Simulation summary

1. Se4 Ta1 Tl3 (I-43m): r²SCAN+rVV10 formation energy -0.68 eV per atom
2. Sr7ZnAl16Si16O64 (P1): hybrid DFT (HSE06) calculated band gap 5.76 eV
3. Ir2GaGe2 (P-3m1), (02-21) surface: DFT (r2SCAN) work function 4.52 eV
4. Cu3 O1 P1 Se3 (Cm): hybrid DFT (HSE06) calculated band gap 1.27 eV
5. KLaSi(CN2)4 (P21212), O on N's site: the study of a defect in HSE06 (with r²SCAN+rVV10's lattice and size correction) defect's acceptor level by HSE06, above the valence-band top 2.45 eV, defect's deepest level by HSE06, from the nearer band edge 2.45 eV, dopant donor level below the conduction-band bottom, by HSE06 2.84 eV
6. TaGa (P4/mmm): DFT (r2SCAN) density 12.79 g/cm³, energy above competing phases 167 meV/atom, cohesive energy 5.52 eV/atom, states at Fermi level 0.40 per eV per atom
7. In1 Mg2 N4 Sb1 (Pmn2$_{1}$): DFT (r2SCAN) bulk modulus 131 GPa
8. Ni5 Rh6 (P-1): r²SCAN+rVV10 density 11.09 g/cm³, energy above competing phases 39 meV/atom, cohesive energy 5.37 eV/atom, states at Fermi level 1.22 per eV per atom
9. Ti5ZnSb2 (I4/mcm): DFT (r2SCAN) surface energy of the lowest termination of the easiest face 1.35 J/m²
10. In1 Mg5 Na2 Sn2 (P6$_{3}$/mmc): DFT (r2SCAN) calculated band gap 0.00 eV
11. Cu2 Sn2 Sr1(40-1) surface (C2/m): DFT (r2SCAN) work function 3.58 eV
12. Zr3SiO (Cmcm), (010) surface, slab: large: RPBE adsorption energy of H by RPBE -0.797 eV
13. Hf2 O6 Ti1 (P4$_{2}$/mnm): DFT (r2SCAN) density 7.82 g/cm³, energy above competing phases 50 meV/atom, cohesive energy 7.42 eV/atom
14. Ir1 N36 W17 Zn18 (P1): DFT (r2SCAN) density 11.66 g/cm³, energy above competing phases 127 meV/atom, cohesive energy 5.08 eV/atom
15. Cd1 Co3 Ni8 O32 P8 (P1): r²SCAN+U shear modulus 53 GPa, Young's modulus 136 GPa
16. Fe1 Ge1 Mn2(110) surface (F-43m): DFT (r2SCAN) adsorption energy of whole NH3 in r2SCAN -0.86 eV
17. hexagonal BiPO$_{4}$ (P3$_{1}$21): DFT (r2SCAN) volume 15.3 Å³ per atom; vs measured: volume = 15.08 Å³/atom (diffraction)
18. Hf2 In1 Nb1(001) surface (P4/mmm): DFT (r2SCAN) adsorption energy of whole H2O in r2SCAN -0.82 eV
19. Ga2 I6 Zr1 (R-3): r²SCAN+D4 bulk modulus 12 GPa
20. Mo4 V3 W4 (C2/m): DFT (r2SCAN) bulk modulus 271 GPa
21. AgCuMgSiTe4 (I-4), carriers: holes: HSE06 with spin-orbit coupling where it matters, averaged at 300 K, over all directions mean hole mass in HSE06 0.53 mₑ
22. Na2HgSiTe4 (C2), (100) surface: r²SCAN+rVV10 surface energy 0.27 J/m²
23. Ge2 Pd13 (P-1): DFT (r2SCAN) volume 15.0 Å³ per atom
24. benitoite-type BaSnSi3O9: DFT (r2SCAN) electronic permittivity by r2SCAN 2.75
25. β-La$_{2}$WO$_{6}$: DFT (r2SCAN) formation energy -3.27 eV per atom; vs measured: La2WO6 (phase not stated): formation enthalpy = -2807 kJ/mol
26. Ca16 Cr1 O32 Si7 (P1): DFT (r2SCAN) calculated band gap 2.14 eV
27. F40 Mg7 Sb8 Sn1 (P1): DFT (r2SCAN) calculated band gap 4.33 eV
28. Ga1 In1 O5 Zn2 (P6$_{3}$/mmc): hybrid DFT (HSE06) calculated least direct gap 3.07 eV, calculated band gap with spin-orbit coupling 3.05 eV, density 6.20 g/cm³, energy above competing phases 13 meV/atom; vs measured: band gap = 3.23 eV (powder, optical gap), band gap = 3.16 eV (powder, diffuse reflectance)
29. Ga2 Se2 Te1(110) surface (I4$_{1}$md): DFT (r2SCAN) (remark: on (110), C next to Ga, H to Ga and Se) barrier to splitting adsorbed CH4 in r2SCAN 1.58 eV, barrier to splitting gaseous CH4 in r2SCAN 1.5 eV, transition-state energy for splitting CH4 in r2SCAN 1.50 eV
30. Ti2GaO (P63/mmc), (21-30) surface: DFT (r2SCAN) work function 3.42 eV
31. LuBiO4 (P4/nbm), interstitial I: r²SCAN, against HSE06's band edges defect's deepest level, from the nearer band edge 0.53 eV
32. Mg15CdSn16O48 (R3): r²SCANh magnetic moment 0.00 μB per atom